aluminum boride (AlB2) (space group P6/mmm), +2.25% biaxial strain in the (10-10) plane, other dimensions held; rSCAN (remark: doubtful); density of states within about 0.2 eV of the Fermi energy: 0.122 states/eV per atom
HfZrTi2Se8 (space group Pmm2); r2SCAN; mean atomic volume: 26.6 Å^3/atom
TaZrSe2Te2 (space group P2/m); PBEsol; mean atomic volume: 25.0 Å^3/atom
Rh-Co compound RhCo3 (space group Pmm2); PBE; a-axis length: 2.599 Å; b-axis length: 4.120 Å; length of lattice vector c: 4.429 Å; mass density: 9.796 g/cc; mean distance to the closest neighbouring atom: 2.516 Å; minimum distance from Co to its nearest neighbors: 2.496 Å
ordered Ta1.5Nb1.5Sn (space group Pmm2), -2% uniaxial strain along [100]; PBEsol; a-axis length: 5.097 Å; b-axis length: 5.340 Å; length of lattice vector c: 5.298 Å; mass density: 12.20 g/cc; mean distance to the closest neighbouring atom: 2.646 Å; minimum distance from Nb to its nearest neighbors: 2.520 Å
Pb3Si7 (space group I-4m2), on the lattice of Sn3Si7; r2SCAN; density of states within about 0.2 eV of the Fermi energy: 0.200 states/eV per atom
NbWGeSi3 (space group Amm2); PBEsol; a-axis length: 4.609 Å; b-axis length: 4.604 Å; length of lattice vector c: 8.074 Å; mass density: 8.405 g/cc; mean distance to the closest neighbouring atom: 2.650 Å; minimum distance from Nb to its nearest neighbors: 2.656 Å
pyrite-type HAlO2, +2.4% uniaxial strain along [001]; r2SCAN; effective mass of electrons: 0.38 m_0
Ba-Hg compound BaHg (space group Pm-3m); PET-OMAD-S (machine-learned potential); mean atomic volume: 34.4 Å^3/atom
CoCl2, sheet, +3.6% biaxial strain in its plane; PBE; ionization potential (IP): 6.48 eV
ordered W0.5Mo0.5S2 (space group C2/m); GFN1-xTB (tight binding); hole conductivity effective mass (directional harmonic mean): 0.804 m_0
magnesium zinc oxide (Mg2ZnO3) (space group P-3m1), +1.5% biaxial strain in the (0001) plane, other dimensions held; PBEsol (remark: without LO-TO splitting); maximum zone-center phonon frequency (no LO-TO splitting): 593 cm^-1
Mg-Y-Sc-Fe compound MgY4ScFe2 (space group R-3m), on the lattice of MgY4ScOs2; LDA; net magnetic moment μ: 0.16 μB per atom
cadmium chloride (CdCl2), 2D sheet; SevenNet-l3i5 (machine-learned potential); formation enthalpy: -1.13 eV atom⁻¹
V3S4Se2 (space group P-3m1), +1.5% uniaxial strain along [11-20]; LDA (VWN); density of states within about 0.2 eV of the Fermi energy: 0.779 states/eV per atom; largest on-site spin moment: 0.000 μ_B
wurtzite BN, +1.5% biaxial strain in the (0001) plane; r2SCAN; lowest q = 0 optical phonon frequency ν_opt (minus sign if imaginary): 483.6 cm^-1
rhombohedral FeBiO3; RPBE (remark: not the ground state); density of states within about 0.2 eV of the Fermi energy: 0.585 states/eV per atom; degree of spin polarisation around EF: -58.92 %; largest on-site spin moment: 3.343 μ_B [lab value: ordered moment 4.11 μB (rhombohedrally distorted perovskite, single crystal, for Fe)]
ZrNbS2Te2, 2D sheet, +1.2% biaxial strain in its plane; MACE-MPA-0 (machine-learned potential); energy relative to the unstrained structure: 2.188 meV per atom; avg. in-plane σ2D (tension > 0): 0.732 N/m
TaNb3N4 (space group Pmm2); PET-OMAD-S (machine-learned potential); mean atomic volume: 10.7 Å^3/atom
TaNbMo4 (space group F-43m); SevenNet-0 (machine-learned potential); lowest q = 0 optical phonon frequency ν_opt (minus sign if imaginary): 52.06 cm^-1
lithium gallium selenide (LiGaSe2) (space group Ibam); MACE-MPA-0 (machine-learned potential) (remark: without LO-TO splitting); maximum zone-center phonon frequency (no LO-TO splitting): 314 cm^-1
TiMn3O6 (space group R3); MACE-MPA-0 (machine-learned potential); compression modulus: 162 GPa
ordered Ge0.5Si0.5O2 (space group P21/c), +1% uniaxial strain along [001]; PBE; longest center-to-vertex distance in the Si coordination polyhedron: 1.875 Å; average transverse strain: -0.253 %
indium tantalum selenide (InTaSe4) (space group P-6m2); r2SCAN; density of states within about 0.2 eV of the Fermi energy: 0.750 states/eV per atom
ordered GeS0.2Se0.2Te0.6 (space group Cm), +2% uniaxial strain along [010]; PBE; mean atomic volume: 25.9 Å^3/atom
SnGeTi2O8 (space group P3), at 1.5 GPa; PBEsol; effective mass of electrons: 1.65 m_0
CSiO4 (space group P21); PBE (remark: doubtful); hole conductivity effective mass (directional harmonic mean): 3.106 m_0
CdI2-type MgBr2, +0.5% biaxial strain in the (0001) plane; PBE+D3(BJ); lowest q = 0 optical phonon frequency ν_opt (minus sign if imaginary): 93.45 cm^-1; ε∞ (isotropic average): 3.421; mean long-wavelength refractive index: 1.850
V3SnS8, sheet; optB86b-vdW (remark: doubtful); density of states within about 0.2 eV of the Fermi energy: 0.550 states/eV per atom
Mn3P2O10 (space group P21/c); r2SCAN; largest on-site spin moment: 3.830 μ_B
lead titanium ruthenium oxide (Pb2TiRuO6) (space group Pmm2), on the lattice of Ba2TiRuO6; LDA (remark: doubtful); largest on-site spin moment: 0.000 μ_B
Ni-In-Bi compound Ni2InBi (space group P4mm), at 16 GPa; r2SCAN; density of states within about 0.2 eV of the Fermi energy: 0.362 states/eV per atom; Fermi-surface average of vF: 6.046 10⁵ m/s